At the DFT (PBEsol) level, Hf2C(110) surface (space group Fd-3m) (t_film = 8.1 Å) shows a surface energy of 3.1 J/m2.
According to HSE06 hybrid DFT, ZnYInGeN4 (space group C2) has a median energy of the optical transitions of 7.235 eV.
According to WC, K2MoO2S2(001) surface (space group C2/c) (t_film = 8.2 Å) has an ionization energy of 5.8 eV.
At the DFT (PBEsol) level, the (110) surface of Zr5MoRh4 (space group P4/mmm) (9.3 Å film) shows a work function of 4.0 eV.
At the optB88-vdW level, a Cd-for-In substitution (Cd_In) (site 1 of 3) in YSc2In3N6 (space group Pmm2) (1-in-6 replacement) (remark: doubtful: it includes the strain energy of another functional's geometry) shows a substitution energy of 1.5 eV.
At the r2SCAN meta-GGA level, K2Ti2O5(010) surface (space group C2/m) (t_film = 3.8 Å) shows a theoretical smallest direct gap of 3.969 eV.
According to DFT (PBEsol), GdAuSn (space group P63mc) has a lattice constant a of 4.663 Å, a lattice constant c of 7.386 Å, a density of 11.29 g/cm³, a mean distance to the nearest neighbour of 2.858 Å and a shortest distance between two atoms of 2.785 Å. As measured, it has a = 4.66, c = 7.43 Å (powder X-ray diffraction).
According to HSE06 hybrid DFT, Ba2PtCuZn6 (space group R-3m) (remark: doubtful: it includes the strain energy of another functional's geometry) has a formation energy of -0.3 eV/atom.
At the N12-SX level, Ca2Pb4Te3Se3 (space group Pmmm) shows a theoretical band gap of 1.3 eV.
According to HSEsol, OsAl (space group Pm-3m) has a density of states within about 0.2 eV of the Fermi level of 0.559 states/eV per atom and a mean Fermi velocity of 8.039 10⁵ m/s.
At the TM level, a neutral Mg-on-In antisite (site 1 of 2) in Mg3In2SnO8 (space group Cm) (28-atom cell, from the pure elements) (remark: doubtful: it includes the strain energy of another functional's geometry) shows a formation energy of 0.1 eV.
According to HSE06 hybrid DFT, an isolated sheet of PtVMoSe6 has a density of states within about 0.4 eV of the Fermi level of 0.274 states/eV per atom.
According to r2SCAN+SOC, an As-for-Ge substitution (As_Ge) (site 1 of 3) in ordered Ge0.75Si0.25 (space group Pmma) (1-in-24 replacement) has a theoretical widest gap near the Fermi level of 0.214 eV and a theoretical gap between filled and empty levels of 0.000 eV.
At the r2SCAN meta-GGA level, a neutral Pt vacancy (V_Pt) in La8RuIrPt2 (space group P2/m) (supercell size: 24 atoms, reference: pure elements) shows a formation energy of 2.9 eV.
At the DFT (PBEsol) level, CsPO2H2 (space group Pnma) shows a volume of 18 Å³/atom. Experiment gives CsPO2H2 (Pnma) a volume of 18.31 Å³/atom (298 K, diffraction).
According to PET-OMAD-S (machine-learned potential), a neutral Ga-on-As antisite defect (Ga_As) in Ba2GaAsP (space group Pmmn) (supercell size: 30 atoms, reference: pure elements) has a formation energy of 1.9 eV.